DFT results

| Formula | Space group | Case | Method | Remark | Result | experimental value |
|---|---|---|---|---|---|---|
| Al₂Ca₃O₁₂Sn₂Ti | I4₁/acd, #142 | - | MPB, on r2SCAN with the gap of HSE06 | - | shortest wavelength with anomalous dispersion in a waveguide 612 nm | - |
| AsCsO₃ | P2₁/c, #14 | - | r2SCAN meta-GGA | - | r2SCAN electronic dielectric constant 2.60 | - |
| F₄Fe | Fdd2, #43 | - | r2SCAN+U | - | G 19 GPa; Young's modulus (Y) 48 GPa | - |
| Gd₂Ir₃Zn | R-3m, #166 | (0001) facet | r2SCAN meta-GGA | - | surface energy per unit area 1.70 J/m² | - |
| Nb₄O₇Ta₆ | P4/mmm, #123 | - | r2SCAN, with independent particles | - | 193 nm k value of the film 2.13; 193 nm refractive index (RI) of the film 1.75; film thickness required to reach an optical density of 3 at 193 nm 50 nm | - |
| GdNbO₃ | Pca2₁, #29 | (0 2 1) facet | r2SCAN meta-GGA | may be polar | surface energy per unit area 1.68 J/m² | - |
| GeSnTe₂Th₂ | Pmm2, #25 | - | r2SCAN meta-GGA | - | atomic volume 28.7 Å³ per atom | - |
| Nb3V5O20 | P4/n | - | r2SCAN+U | - | volumetric mass density 3.92 g/cm^3; E_hull (compound itself excluded from the hull) 16 meV/atom | - |
| AsTeY₂ | R-3m, #166 | - | r2SCAN+rVV10 | - | atomic volume 26.6 Å³ per atom | - |
| Sc6OsCu5 | Immm | - | r2SCAN meta-GGA | - | r2SCAN plasma frequency 4.43 eV; r2SCAN resistivity of a square wire of width 8 nm at 300 K 29.1 uOhm cm; phonon-limited resistivity at 77 K from the Ziman formula (r2SCAN) 4.68 uOhm cm; electron transport lifetime τtr at 300 K (Drude model, r2SCAN) 9.3 fs; temperature coefficient of the phonon-limited resistivity at 300 K in r2SCAN 0.357 % per K; resistivity anisotropy ρ_max/ρ_min (r2SCAN) 1.68 | - |
| Be₄SeTe₃ | P-43m, #215 | - | r2SCAN meta-GGA | - | B0 63 GPa | - |
| Be5SeS4 | I-4m2 | temperature: 300 | r2SCAN meta-GGA | - | lattice thermal conductivity along [001] at 300 K obtained by solving the BTE with r2SCAN force constants 39.43 W m⁻¹ K⁻¹ | - |
| Sn2As3P | Cm | - | HSE06 hybrid DFT | - | E_f -0.01 eV per atom | - |
| HfTe5 | Cmcm | - | vdW-DF3-opt2 | - | atomic volume 38.9 Å³ per atom | volume = 32.95 Å³/atom (diffraction) |
| FKO₄ScV | Pna2₁, #33 | temperature: 300 | Boltzmann equation in r2SCAN | - | mean relative phonon linewidth at 300 K (BTE, r2SCAN) 4.40 %; off-diagonal share of the lattice thermal conductivity at 300 K from r2SCAN Boltzmann transport 61.61 % | - |
| MoO₃ | Pc, #7 | temperature: 900, bands: hse06, carriers: electrons, doping: 19 | phonons at Γ and the response to a field (r2SCAN) | - | total (electronic + ionic) dielectric constant passed to AMSET 21.7; effective PO phonon energy ħω_PO 76 meV | - |